Simulation summary

RPBE gives Hf5Si3 (P63/mcm) (compare: mixture) a GGA-RPBE atomic volume of 18.94 Å³ per atom and a ΔE_f (RPBE) of -0.714 eV per atom. In experiments on it, the formation enthalpy is -133.5 kcal/mol (298 K).
RPBE predicts that W4TiC5 (P63/mmc) (compare: mixture) has a GGA-RPBE atomic volume of 10.51 Å³ per atom and a ΔE_f (RPBE) of -0.253 eV per atom.
RPBE predicts that BiPt2Y2Sm3 (I-42m) (compare: mixture) (remark: 4f levels left out) has a GGA-RPBE atomic volume of 28.21 Å³ per atom and a ΔE_f (RPBE) of -0.886 eV per atom.
RPBE predicts that Mg4CuO5 (Pnnm) (compare: mixture) has a GGA-RPBE atomic volume of 10.13 Å³ per atom, a ΔE_f (RPBE) of -2.056 eV per atom and a largest magnetic moment on any atom in GGA-RPBE of 0.42 Bohr magnetons.
RPBE predicts that anatase-type zirconium(IV) oxide (compare: structure) has a GGA-RPBE atomic volume of 14.85 Å³ per atom and a ΔE_f (RPBE) of -3.259 eV per atom. As measured, ZrO2 (P21/c) has a volume of 11.73 Å³/atom (298 K, diffraction). As measured, ZrO2 (phase not stated) has a formation enthalpy of -1100.6 kJ/mol (298 K).
RPBE predicts that Mn2TiSi4O12 (P-1) (compare: mixture) has a GGA-RPBE atomic volume of 14.43 Å³ per atom, a ΔE_f (RPBE) of -2.357 eV per atom and a largest magnetic moment on any atom in GGA-RPBE of 3.90 Bohr magnetons.
RPBE predicts that ScCuSb (P3m1) (compare: mixture) has a GGA-RPBE atomic volume of 20.31 Å³ per atom and a ΔE_f (RPBE) of -0.561 eV per atom.